[HSE06] Cs2KHS2O8 (C2/m): formation energy = -1.77 eV/atom
[PBEsol] Cd3SnHgSe5 (R3m): formation energy = -0.40 eV/atom
[WC] Ag3Sn2 (C2/m): density of states within about 0.2 eV of the Fermi level = 0.329 states/eV per atom
[HSE06] Zn5CdGeO8 (Immm): onset of strong absorption (10 per μm) = 4.661 eV, reflectance at 589 nm = 10.25 %, refractive index at 589 nm = 1.942, extinction coefficient at 589 nm = 0.000, refractive index at 193 nm = 2.210, extinction coefficient at 193 nm = 0.432
[PBEsol] K2BaIrO5 (Immm), +1% biaxial strain in the (001) plane: density of states within about 0.2 eV of the Fermi level = 0.748 states/eV per atom, energy relative to the unstrained cell = 1.937 meV/atom, mean in-plane stress, positive in tension = 2.174 GPa
[LDA] Mo2IrCo5 (Amm2): net magnetic moment = 0.00 μB/atom
[PBEsol] Co3Pt5 (Cmmm), spins ferromagnetic: net magnetic moment = 0.91 μB/atom
[PBEsol] Mn13Fe3 (Amm2), +1.2% biaxial strain in the (100) plane (remark: doubtful): lattice constant a = 6.918 Å, lattice constant b = 6.953 Å, lattice constant c = 7.091 Å, density = 8.585 g/cm³, mean distance to the nearest neighbour = 2.440 Å, shortest distance from Mn to its first shell of neighbours = 2.432 Å
[HSE06] lanthanum zirconate (La2Zr2O7) (C2/m), (001) biaxial strain, ε = +1.5%: longest distance from O to its first shell of neighbours = 2.032 Å, strain normal to the (001) plane = -1.944 %
[PBEsol] CoAg2Cu2 (I4/mmm): formation energy = 0.17 eV/atom
[PBEsol] Ta2Ir12AlGa (I4/mmm), cell parameters taken from Ta2Co12AlGa: mean distance to the nearest neighbour = 2.490 Å, mean distance from the Ir site to its 12 nearest neighbours = 2.519 Å
[r2SCAN] LaNi2O4 (I41/a): elastic constant C13 = 126.0 GPa, elastic constant C33 = 398.2 GPa, elastic constant C44 = 46.56 GPa, largest spin moment on one atom = 0.490 μB, Poisson's ratio (Hill average) = 0.369, longitudinal speed of sound in a polycrystal = 5.978 km/s
[PBEsol] α-Hg (R-3m): volume = 25.1 Å³/atom; vs measured: volume 23.35 Å³/atom (diffraction)
[r2SCAN+D3(BJ)] C8O4Se2 (Pca21): volume = 15.0 Å³/atom; vs measured: C8O4Se2 (Pnnm): volume 15.39 Å³/atom (diffraction)
[MACE-MPA-0 (machine-learned potential)] V4Pd4AgAu3 (C2), (001) biaxial strain, ε = -1%: energy relative to the unstrained cell = 1.322 meV/atom, mean in-plane stress, positive in tension = -1.420 GPa
[PET-OMat-S (machine-learned potential)] Ca3Ni8Sn (R3m), under 5 GPa: volume = 14.3 Å³/atom